First-principles data

[HSE06] tetragonal Mn₃P (I-4, no. 82), +1.6% uniaxial strain along [001], other dimensions held: net spin moment = 2.28 μ_B/atom
[SOGGA] tetragonal CoPt₁₂Rh₃ (P4/mmm, no. 123): net spin moment = 0.22 μ_B/atom
[HSE12] inverse Heusler Mn2CoAl (F-43m) (remark: doubtful): net spin moment = 0.49 μ_B/atom [lab value: saturation moment per atom = 0.515 μB (polycrystal, 5 K, SQUID VSM magnetisation)]
[PBEsol] rhombohedral CuF₆Ni (R-3, no. 148): net spin moment = 0.12 μ_B/atom
[r2SCAN] tetragonal In₃MnRu₂ (P4/mmm, no. 123), on the lattice of MnCo2In3: net spin moment = 0.57 μ_B/atom
[r2SCAN-L] tetragonal ClLaNb₂NiO₇ (P4/mmm, no. 123): net spin moment = 0.17 μ_B/atom
[PBEsol] tetragonal Co₄CuRhTi₂ (P4/mmm, no. 123), at 5 GPa: net spin moment = 0.11 μ_B/atom
[r2SCAN] trigonal C₂Cr₃N₄W₃ (P3m1, no. 156): net spin moment = 0.64 μ_B/atom
[SOGGA] orthorhombic Fe₁₄MnSi (Cmmm, no. 65), +1.5% uniaxial strain along [100]: net spin moment = 1.84 μ_B/atom
[r2SCAN] cubic C₆Cs₂LiN₆Ru (Fm-3m, no. 225): net spin moment = 0.06 μ_B/atom
[v2-sregTM] FeNi5As (P4/mmm): net spin moment = 0.70 μ_B/atom
[PBEsol] PtNi4Zn (Cmmm), spins alternating (001) planes (remark: doubtful): net spin moment = 0.00 μ_B/atom